Computed values

Crystal, Symmetry, System, Method, Remark, Result, measured
Bi3SbGa2Te9, "Cm, monoclinic", -, r²SCAN, -, average electron effective mass 0.52 m_e, -
AgCu2PS4, "Pmn2_1, orthorhombic", "Ca_Ag defect, substituted fraction x = 1/4", PBEsol, -, substitutional energy -2.2 eV, -
BiVO4, Pbcn, "(010) surface, 11.9 Å film", HISS, -, electron affinity χ 4.3 eV, -
Au8Cu4Bi, C2/m, -, PBEsol, -, density of electronic states g(E) within roughly 0.4 eV on either side of the Fermi level 0.367 states/eV per atom, -
V5Cr4, "I4/mmm, tetragonal", -, mBEEF, -, density of electronic states g(E) within roughly 0.2 eV on either side of the Fermi level 0.936 states/eV per atom, -
Hf3Zr3CoAlIn, "P-6, hexagonal", -, WC, -, density of electronic states g(E) within roughly 0.4 eV on either side of the Fermi level 1.031 states/eV per atom, -
CaNi4Ge6, "I-42m, tetragonal", "(100)-oriented surface, 9.4 Å thick layer", TM, -, density of electronic states g(E) within roughly 0.2 eV on either side of the Fermi level 0.545 states/eV per atom, -
LaTlI, P-3m1, -, HSE06+D3, -, theoretical band-gap energy 0.5 eV, -
Na2YInI6, R3, "neutral Na vacancy (site 2 of 2), 30-atom cell, from the pure elements", r²SCAN, -, E_f 2.9 eV, -
Nb4AlSiC2, "P-6m2, hexagonal", "(11-20)-oriented surface, 7.8 Å thick layer", HSE06, -, electron work function 3.8 eV, -
LaScB2O6, "R-3, rhombohedral", "Ba_La defect, substituted fraction x = 1/4", r2SCAN-L, -, total spin magnetic moment of the cell 1 μ_B; largest local spin magnetic moment μ_spin 0.075 μ_B, -
Ge6SSe4Te, "P3m1, trigonal", -, r²SCAN, -, lattice parameter a 3.940 Å; c-axis length 21.35 Å, -
Cr23C6-type Fe23B6, -, -, PBEsol, -, lattice parameter a 10.45 Å, a = 10.761 Å (diffraction)
NbAuAl, "P-6m2, hexagonal", "Zn_Al defect, substituted fraction x = 1/12", r2SCAN+SOC, doubtful: it includes the strain energy of another functional's geometry, substitutional energy 0.6 eV, -
Ti2Fe3Sb2, "R3m, rhombohedral", -, HSE06, -, theoretical widest gap in the density of states around EF 1.732 eV; theoretical occupied-unoccupied gap 1.732 eV, -
rock-salt YSb, -, "(001)-oriented surface, 18.4 Å thick layer", r2SCAN+rVV10, -, density of electronic states g(E) within roughly 0.2 eV on either side of the Fermi level 0.081 states/eV per atom, -
Ba2ZnO2Cl2, "C2/m, monoclinic", "neutral V_Ba defect, 28-atom host supercell, chemical potentials taken from the elemental phases", r²SCAN, -, E_f 9.6 eV, -
SnGe7, Pm, "neutral Ge vacancy (site 9 of 14), 32-atom cell", LDA, doubtful: a label or description may not fit the structure that was computed, density of electronic states g(E) within roughly 0.4 eV on either side of the Fermi level 0.187 states/eV per atom, -
Cu2InGaO4, "Imm2, orthorhombic", -, TM, -, theoretical widest gap in the density of states around EF 0.585 eV; theoretical occupied-unoccupied gap 0.585 eV, -
ZrNb3O6, "R-3, rhombohedral", "W_Nb defect, substituted fraction x = 1/12", DD-r2SCANH, -, theoretical occupied-unoccupied gap 1.271 eV; total spin magnetic moment of the cell 1 μ_B; largest local spin magnetic moment μ_spin 0.458 μ_B, -
RhPt3Al4, "R3, rhombohedral", "neutral Rh_Pt defect, 32-atom host supercell, chemical potentials taken from the elemental phases", PBEsol, -, E_f 0.3 eV, -
V4ZnC2S, "P-6m2, hexagonal", "(11-20)-oriented surface, 7.5 Å thick layer", HSE06, -, theoretical band-gap energy 0.0 eV, -
Zr3In, P63/mmc, "(10-10) surface, 10.8 Å film", MACE-MPA-0 (machine-learned potential), -, surface energy per unit area 1.6 J/m^2, -
HfInSe2, "R3m, rhombohedral", "(11-20)-oriented surface, 5.4 Å thick layer", HSE06, -, electron work function 4.2 eV, -
NiAu2In, "I4/mmm, tetragonal", -, BEEF-vdW, doubtful: it includes the strain energy of another functional's geometry, heat of formation 0.0 eV per atom, -
Sc2C3N6, R32, -, HSE06, -, volume 14 Å³ per atom, -
MgIn2Ga, "I-4m2, tetragonal", "(110)-oriented surface, 6.6 Å thick layer", r²SCAN, -, electron work function 4.1 eV, -
Ag2CdSnS3Se, Cm, "Co substituting for Ag, 1 in 8", PBEsol+SOC, "doubtful: the moment doesn't fit the electron count, so bands are partly filled on this k-mesh", total spin magnetic moment of the cell 2.164 μ_B; largest local spin magnetic moment μ_spin 1.856 μ_B; magnitude of the largest atomic orbital magnetic moment 0.164 μ_B, -
ZnMn3O7, "R-3, rhombohedral", "Ag_Zn defect, substituted fraction x = 1/4", r²SCAN, not the ground state, lattice parameter a 7.530 Å; c-axis length 14.68 Å; average nearest-neighbor distance at the 4-coordinate dopant site 2.126 Å; atomic volume change ΔΩ/Ω0 2.734 %, -
Ca2GaAl2, C2/m, "(010) surface, 4.5 Å film", HSE03, -, density of electronic states g(E) within roughly 0.2 eV on either side of the Fermi level 0.462 states/eV per atom, -
NpAsS, "P4/nmm, tetragonal", "(100)-oriented surface, 7.6 Å thick layer", LDA, -, electron work function 4.0 eV, -
Fe5Si, "P4/mmm, tetragonal", "(110)-oriented surface, 7.9 Å thick layer", r²SCAN, -, theoretical band-gap energy 0.0 eV, -